Q: What does PET-OMat-S (machine-learned potential) give for intermetallic Mg2PdGa3 in Pmm2?
A: The lowest optical phonon at the zone centre (negative if imaginary) is 34.08 cm⁻¹.

Task: estimate the SCAN result for intermetallic PtAg5 in P-6m2.
Answer: energy of formation -0.01 eV per atom

Task: estimate the HSE06 hybrid DFT result for MoInO4 in Cmmm.
Answer: volume 11.9 Å³ per atom

Task: estimate the GGA-PBEsol result for intermetallic Ta2Mo3Ni in R-3m.
Answer: elastic constant C33 404.7 GPa, elastic constant C44 62.38 GPa, Drude plasma energy (mean over directions) 3.884 eV, Drude plasma energy (in the basal plane) 4.044 eV, Drude plasma energy (along c) 3.543 eV and resistivity times mean free path, ρλ (mean over directions) 9.444 10⁻¹⁶ Ω m²

Q: What does HSE06 hybrid DFT give for silver indium selenide in R-3m?
A: The volume is 22.7 Å³ per atom.
Measurements on AgInSe2 (I-42d) find a volume of 27.00 Å³/atom (diffraction).

Q: What does SevenNet-0 (machine-learned potential) give for silver zinc aluminum oxide (AgZn2AlO4) in I-42m?
A: The shear modulus (Hill average) is 32.16 GPa, the Young's modulus (Hill average) is 88.53 GPa, the elastic constant C11 is 159.3 GPa, the elastic constant C12 is 115.3 GPa, the elastic constant C13 is 105.2 GPa and the elastic constant C33 is 125.2 GPa.

Q: What does r2SCAN+SOC give for silver zinc titanium sulfide (Ag2ZnTiS4) in I-4?
A: The mean electron mass is 0.84 electron masses.

Task: estimate the GGA-PBEsol result for alpha-copper indium diselenide (at 4 GPa).
Answer: volume 22.8 Å³ per atom
In experiments on CuInSe2 (I-42d) at ambient pressure, the volume is 24.29 Å³/atom (diffraction).

Q: What does GGA-PBEsol give for rock-salt CaTe in Fm-3m (remark: without LO-TO splitting)?
A: The top optical phonon is 162 cm⁻¹.

Task: estimate the MACE-MPA-0 (machine-learned potential) result for Sc3Cu2Zn in P4/mmm (+1% uniaxial strain along [110]) (remark: without LO-TO splitting).
Answer: top optical phonon 167 cm⁻¹

Task: estimate the r2SCAN meta-GGA result for intermetallic CoNi2Ga in P4/mmm.
Answer: energy of formation -0.19 eV per atom

Q: What does r2SCAN meta-GGA give for lead tin sulfide (PbSnS2) in R-3m (+1% biaxial strain in the (0001) plane)?
A: The strain normal to the (0001) plane is -1.109 %.

Q: What does HSE06 hybrid DFT give for MgZn4Se3Te2 in R3m (-2% biaxial strain in the (0001) plane) (remark: without LO-TO splitting)?
A: The top optical phonon is 322 cm⁻¹.

Q: What does HSE06 hybrid DFT give for intermetallic NiPt5Fe2 in I4/mmm (-3.6% biaxial strain in the (001) plane)?
A: The volume is 13.8 Å³ per atom.

Task: estimate the GGA-PBEsol result for Pb3S2Cl2 in C2/m.
Answer: hole mass (harmonic mean over directions) 0.346 m_e, shear modulus (Hill average) 8.23 GPa, Young's modulus (Hill average) 21.91 GPa, highest zone-centre vibration of the computed cell 240.0 cm⁻¹, Poisson's ratio (Hill average) 0.331 and longitudinal speed of sound in a polycrystal 2.370 km/s

Task: estimate the GGA-PBEsol result for lanthanum yttrium platinum oxide (La2Y2Pt2O) in I4/mmm.
Answer: elastic constant C44 20.60 GPa, Poisson's ratio (Hill average) 0.361, longitudinal speed of sound in a polycrystal 3.886 km/s, transverse speed of sound in a polycrystal 1.814 km/s and elastic Debye temperature 215.4 K